Simulation summary

GGA-PBEsol predicts that Hf₃TaNi₄ intermetallic (P4/mmm, tetragonal) (remark: doubtful) has a c of 12.50 Å.
r²SCAN gives Ir₂NiSi₂ (iridium nickel silicide) (P3m1, trigonal) (remark: doubtful) a c of 12.34 Å.
r²SCAN predicts that LaYScAlO₆ (R3, rhombohedral) (-1.5% uniaxial strain along [11-20]) has a c of 13.68 Å, a density of 5.326 g/cm³, an avg. NN distance r_NN of 2.014 Å, a shortest La–neighbor distance in the first coordination shell of 2.297 Å, a first-shell La bond distance (max.) of 2.318 Å and a mean ε_trans of 0.458 %.
HSE06 gives akimotoite (MgSiO₃) (R3̄, rhombohedral) (+3% biaxial strain in the (11-20) plane) a c of 13.96 Å, a density of 3.656 g/cm³, an avg. NN distance r_NN of 1.821 Å, a shortest Si–neighbor distance in the first coordination shell of 1.757 Å, a first-shell Si bond distance (max.) of 1.848 Å and an out-of-plane strain ε_⊥ for the (112̄0) orientation of -1.501 %. Measurements on unstrained MgSiO3 (ilmenite, R-3) find a = 4.72, c = 13.52 Å and a density of 3.807 g/cm³ (298 K).
r²SCAN predicts that VTaSiC₃ (P3m1, trigonal) (-1% uniaxial strain along [1-100]) has a c of 8.175 Å, a density of 6.874 g/cm³, an avg. NN distance r_NN of 1.941 Å, a shortest Si–neighbor distance in the first coordination shell of 1.915 Å, a first-shell Si bond distance (max.) of 1.924 Å and a mean ε_trans of 0.248 %.
r²SCAN+D3(BJ) gives CO₂ (P4₂/mnm, tetragonal) (at 1.5 GPa) a c of 4.542 Å, a density of 1.952 g/cm³ and an avg. NN distance r_NN of 1.159 Å. In the lab, CO2 (cubic, Pa-3) at ambient pressure shows a density of 1.56 g/cm³ (194 K).
r²SCAN+rVV10 predicts that IrC4N2H4Br2 (Cmmm) (remark: doubtful) has a c of 3.716 Å.
r²SCAN+D3(BJ) gives VF₄ (vanadium fluoride) (P2₁/c, monoclinic) (spins alternating (001) planes) a c of 5.339 Å, a density of 3.466 g/cm³ and an avg. NN distance r_NN of 1.812 Å. As measured, VF4 (P21/c) has a density of 3.15 g/cm³ (293 K, pyknometry).
r²SCAN+D3(BJ) gives TaRe3S5Te3 (P3m1) (remark: doubtful) a c of 25.85 Å.
HSE06 predicts that CdSnP₂ chalcopyrite (+1% biaxial strain in the (100) plane) has a c of 11.70 Å, a density of 4.733 g/cm³, an avg. NN distance r_NN of 2.539 Å, a shortest P–neighbor distance in the first coordination shell of 2.522 Å, a first-shell P bond distance (max.) of 2.590 Å and an out-of-plane strain ε_⊥ for the (100) orientation of -1.087 %. In the lab, unstrained CdSnP2 (chalcopyrite, I-42d) shows a = 5.9, c = 11.518 Å (298 K) and a density of 4.853 g/cm³ (X-ray).
HSE06 predicts that Sr₂Sc₂O₅ (strontium scandium oxide) (P4/mmm, tetragonal) (-3% uniaxial strain along [100]) has a c of 7.921 Å, a density of 4.395 g/cm³, an avg. NN distance r_NN of 2.177 Å, a shortest Sc–neighbor distance in the first coordination shell of 1.964 Å, a first-shell Sc bond distance (max.) of 2.094 Å and a mean ε_trans of 1.513 %.
r²SCAN+D3(BJ) gives Zr₃S₄Te₂ (P3̄m1, trigonal) (remark: doubtful) a c of 18.59 Å.
GGA-PBEsol predicts that NdMgPO (R-3m) (+1.6% biaxial strain in the (11-20) plane) has a c of 31.40 Å, a density of 4.805 g/cm³, an avg. NN distance r_NN of 2.394 Å, a shortest Mg–neighbor distance in the first coordination shell of 2.481 Å, a first-shell Mg bond distance (max.) of 3.016 Å and an out-of-plane strain ε_⊥ for the (112̄0) orientation of -1.267 %.
r²SCAN+D3(BJ) gives Hf₃S₅Te (P3m1, trigonal) (remark: doubtful) a c of 18.14 Å.
HSE06 gives Li₁₀SiP₂Se₁₂ (P4₂mc, tetragonal) (+1% uniaxial strain along [100]) a c of 13.24 Å, a density of 3.263 g/cm³, an avg. NN distance r_NN of 2.353 Å, a shortest P–neighbor distance in the first coordination shell of 2.190 Å, a first-shell P bond distance (max.) of 2.218 Å and a mean ε_trans of -0.324 %.
HSE06 predicts that Cu₃TaS₃Te (R3m, rhombohedral) (+2% uniaxial strain along [1-100]) has a c of 9.382 Å, a density of 5.359 g/cm³, an avg. NN distance r_NN of 2.354 Å, a shortest Te–neighbor distance in the first coordination shell of 2.631 Å and a mean ε_trans of -0.433 %.
HSE06 gives Pb4CdS4Te (I4/m) (-0.5% uniaxial strain along [100]) a c of 5.985 Å, a density of 7.345 g/cm³, an avg. NN distance r_NN of 2.797 Å, a shortest Pb–neighbor distance in the first coordination shell of 2.769 Å, a first-shell Pb bond distance (max.) of 3.360 Å and a mean ε_trans of 0.131 %.
r²SCAN gives Ti2CoCuAl4 (R-3m) (+1% biaxial strain in the (11-20) plane) a c of 20.93 Å, a density of 4.790 g/cm³, an avg. NN distance r_NN of 2.515 Å, a shortest Cu–neighbor distance in the first coordination shell of 2.693 Å, a first-shell Cu bond distance (max.) of 2.926 Å and an out-of-plane strain ε_⊥ for the (112̄0) orientation of -1.297 %.
r²SCAN gives LaRhNiSnSb (P4/nmm, tetragonal) (-3% biaxial strain in the (100) plane) a c of 10.18 Å, a density of 8.998 g/cm³, an avg. NN distance r_NN of 2.646 Å, a shortest La–neighbor distance in the first coordination shell of 3.276 Å, a first-shell La bond distance (max.) of 3.455 Å and an out-of-plane strain ε_⊥ for the (100) orientation of 2.681 %.
HSE06+D3 gives C₅N₄ (R3c, rhombohedral) (+2% biaxial strain in the (11-20) plane) a c of 11.81 Å, a density of 1.378 g/cm³, an avg. NN distance r_NN of 1.185 Å, a shortest N–neighbor distance in the first coordination shell of 1.148 Å, a first-shell N bond distance (max.) of 1.148 Å and an out-of-plane strain ε_⊥ for the (112̄0) orientation of -0.281 %. As measured, unstrained C5N4 (R3c) has a = 9.062, c = 11.625 Å.
GGA-PBEsol predicts that FeS (iron sulfide) (P6̄m2, hexagonal) (at 6 GPa) (remark: not the ground state; doubtful) has a c of 2.891 Å.
r²SCAN predicts that Sc₃Ni₂Ag intermetallic (P4/mmm, tetragonal) (-2.4% biaxial strain in the (100) plane) has a c of 9.782 Å, a density of 5.974 g/cm³, an avg. NN distance r_NN of 2.753 Å, a shortest Ag–neighbor distance in the first coordination shell of 2.929 Å, a first-shell Ag bond distance (max.) of 3.357 Å and an out-of-plane strain ε_⊥ for the (100) orientation of 2.599 %.
r²SCAN gives In7AlSb8 (Pmm2) (-4.5% uniaxial strain along [001]) a c of 12.30 Å.
r²SCAN gives La₃YIn₄ intermetallic (P4/mmm, tetragonal) (+4.5% uniaxial strain along [100]) a c of 15.47 Å, a density of 6.703 g/cm³, an avg. NN distance r_NN of 3.362 Å, a shortest In–neighbor distance in the first coordination shell of 3.262 Å, a first-shell In bond distance (max.) of 4.056 Å and a mean ε_trans of -2.052 %.